Na₃PbNb₄O₁₂ in Im3̄, (110) facet by r2SCAN meta-GGA → E_surf 1.2 J/m²
AgIn₃₁P₃₁I in R3m by r2SCAN+rVV10 → D_calc 4.79 g cm⁻³, energy relative to competing phases 23 meV/atom, cohesive energy Ec 3.40 eV/atom
Ca₁₀V₆O₂₅ in P6̄, (101̄1) facet by r2SCAN+U → E_surf 0.7 J/m²
NdBeB₂ON₃ in P31c by TASK (remark: 4f levels left out) → TASK-calculated energy separation between the lowest direct gap and the fundamental gap 0.10 eV
AuScO₂ in P6₃/mmc by an optimally tuned hybrid with spin-orbit coupling → theoretical bandgap energy 3.2 eV
Pd₃SiTe₅ in P31m by r2SCAN meta-GGA → shear modulus 10 GPa, elastic modulus (E) 27 GPa
W₁₈TcS₃₅ in P3m1 by HSE06 hybrid DFT → theoretical bandgap energy 1.5 eV
Ba₃Nb₂O₇ in I4/mmm, (001) facet by r2SCAN meta-GGA → workfunction 2.0 eV
HfCoGe in Pnma by r2SCAN meta-GGA → V/N 15 Å^3/atom
KBa₃Al₅SiO₁₂Te in P2 by r2SCAN meta-GGA → D_calc 3.57 g cm⁻³, energy relative to competing phases 18 meV/atom, cohesive energy Ec 5.99 eV/atom
LaYCoAlO₆ in P2₁ by r2SCAN meta-GGA → theoretical minimum direct energy gap 1.94 eV
CdF₂·H₂O in C2 by r2SCAN+rVV10 → magnetization M 0.0 μB/atom
orthorhombic perovskite NaPaO₃, gap: HSE06 by the Bethe-Salpeter equation (on r2SCAN's bands) → S1 exciton binding energy (BSE) 0.918 eV, energy of the first non-dark singlet exciton relative to the lowest singlet 333 meV, ΔEST 223.8 meV
Rb₂PtGe₂ in P1̄, (010) facet by r2SCAN+rVV10 → E_surf 0.3 J/m²
Lu₂PtGa in Fm3̄m by r2SCAN meta-GGA → magnetization M 0.0 μB/atom
FeAsO₃ in Pnma by r2SCAN+U → magnetization M 0.0 μB/atom
Ti3GeO8 in C222 by HSE06 hybrid DFT → theoretical minimum direct energy gap 3.97 eV, theoretical E_gap with SO coupling 3.96 eV
SrYGaGeO₆ in Pc by r2SCAN+rVV10 → bulk modulus B 195 GPa
NaCuHgHfO₄ in Pbcm by HSE06 hybrid DFT → magnetization M 0.0 μB/atom
La₂AgCuO₂Se₂ in Pccm, (121) facet, slab: large by the study of adsorption in HSE06+D4 (starting from r2SCAN's structures) → CO adsorption energy (HSE06+D4) -0.56 eV
SrCe₂O₄ in Cmcm by r2SCAN meta-GGA → formation enthalpy -3.4 eV/atom
K2NiF4-type C2S in I4/mmm by PBEsol ΔSCF, scaled to measurement → predicted lowest Ce³⁺ 4f → 5d excitation energy 3.45 eV
Co₅Cu₃Al₈ in Pm3̄m by r2SCAN meta-GGA → shear modulus 85 GPa, elastic modulus (E) 216 GPa
EuBi₁₇Sb₆Se₃₅Br in Pm by HSE06 hybrid DFT → theoretical bandgap energy 0.5 eV
HfZrC in Imma by r2SCAN meta-GGA → formation enthalpy -0.8 eV/atom
EuCd₇Zn₈Te₈Se₈ in R3m, (011̄5) facet by r2SCAN+rVV10 → E_surf 0.5 J/m²
LiZn₂AlS₄ in Pc by r2SCAN meta-GGA → theoretical minimum direct energy gap 3.55 eV
Ni₃Pt₅ in P3̄m1 by r2SCAN meta-GGA → formation enthalpy -0.1 eV/atom
Nb₂SnB₂ in Pmmn by r2SCAN meta-GGA → V/N 14 Å^3/atom
ErMgNi in P6̄2m by r2SCAN meta-GGA (remark: 4f moments left out) → magnetization M 0.0 μB/atom
ZrGaAl₂ in P4/mmm by r2SCAN meta-GGA → D_calc 5.26 g cm⁻³, energy relative to competing phases 52 meV/atom, cohesive energy Ec 4.42 eV/atom, density of states at the Fermi level 0.42 per eV per atom
CsAgThTe3 in Cmcm by r2SCAN+rVV10 → D_calc 6.41 g cm⁻³, energy relative to competing phases -46 meV/atom, cohesive energy Ec 4.16 eV/atom